Computed values

Compound  Space group  System  Theory  Result  lab value
Ba4Bi2Te  I-42d  -  r2SCAN meta-GGA  elastic shear modulus 17 GPa; Young's modulus (Y) 41 GPa  -
Pd7In5  P-1  -  r2SCAN meta-GGA  net magnetization 0.00 μ_B/atom  -
CsCN  R3m  -  diffusion Monte Carlo on cohesion (with LDA's fixed nodes, against r²SCAN)  cohesive energy correction ΔE_coh from diffusion quantum Monte Carlo 0.09 eV atom⁻¹  -
Hf6FeAl2  P-62m  -  r2SCAN meta-GGA  density 11.18 g/cm^3; energy above the convex hull of competing phases 13 meV per atom; cohesion energy 5.82 eV atom⁻¹; D(EF) 0.88 per eV per atom  -
YFe3Co2  P6/mmm  -  r2SCAN meta-GGA  largest site-resolved magnetic moment 2.84 μB; magnetic polarization J 1.45 T; magnitude of the spin polarization at the Fermi level 54 %; energy by which FM order is favored over the best competing order 167 meV per magnetic atom  -
BiNbSe4  P2/c  -  r²SCAN+rVV10  density 7.17 g/cm^3; energy above the convex hull of competing phases 121 meV per atom; cohesion energy 3.94 eV atom⁻¹; D(EF) 0.28 per eV per atom  -
BeInAl2SiN5  P1  -  HSE06 hybrid DFT  average volume per atom 10.3 Å3/atom  -
SrSc3As3  Pnma  -  r2SCAN meta-GGA  formation energy -1.23 eV atom⁻¹  -
Ca4VO5  C2/m  -  r2SCAN meta-GGA  formation energy -3.00 eV atom⁻¹  -
Ca2TaTe4  P2/m  -  r2SCAN meta-GGA  average volume per atom 31.2 Å3/atom  -
strontium tetraborate  P41212  -  HSE06 hybrid DFT  calculated electronic band gap 9.15 eV  SrB4O7 (orthorhombic Pmn21): optical gap 10.33 eV (optical absorption edge)
CoZnGa  Pmmm  -  r2SCAN meta-GGA  formation energy -0.14 eV atom⁻¹  -
Ag2Cu2O(SeO4)  P4/mbm  -  r²SCAN+rVV10  density 7.20 g/cm^3; energy above the convex hull of competing phases 339 meV per atom; cohesion energy 3.49 eV atom⁻¹; D(EF) 0.34 per eV per atom  -
LaMn2SiC  Cmcm  -  r2SCAN meta-GGA  energy by which FM order is favored over the best competing order -111 meV per magnetic atom  -
VMoS4F  P-1  -  r²SCAN+rVV10  formation energy -1.22 eV atom⁻¹  -
Nb2Mn  Cmmm  double counting: fixed, bands: r2scan, kelvin: 600  r²SCAN+DMFT at 600 K with a fixed double counting  share of the density of states projected onto magnetic ions at the poorer gap edge in dynamical mean-field theory (0 if there is no gap or a wide band sets it) 0.00 %  -
ordered Hg0.5Zn0.5O  R-3m  -  GW (G₀W₀@r²SCAN)  calculated electronic band gap 2.27 eV  -
TiRu2O7  P42/mnm  -  r²SCAN+rVV10  largest site-resolved magnetic moment 1.10 μB; magnetic polarization J 0.00 T  -
CaTiC  P-3m1  -  r2SCAN meta-GGA  average volume per atom 18.1 Å3/atom  -
CoV2N3  R-3m  -  GGA-PBEsol  average volume per atom 8.1 Å3/atom  -
WFe2CoP2  Pmn21  (112) surface  r2SCAN meta-GGA  γ_surf 1.79 J m⁻²  -
K18BiP5  P-6m2  -  r²SCAN+rVV10  net magnetization 0.00 μ_B/atom  -
La4SbO4I  Cmmm  (131) face  r²SCAN+D4  ionisation energy 3.35 eV  -
CoNi4Cu  Pmmm  -  r2SCAN meta-GGA  net magnetization 0.73 μ_B/atom  -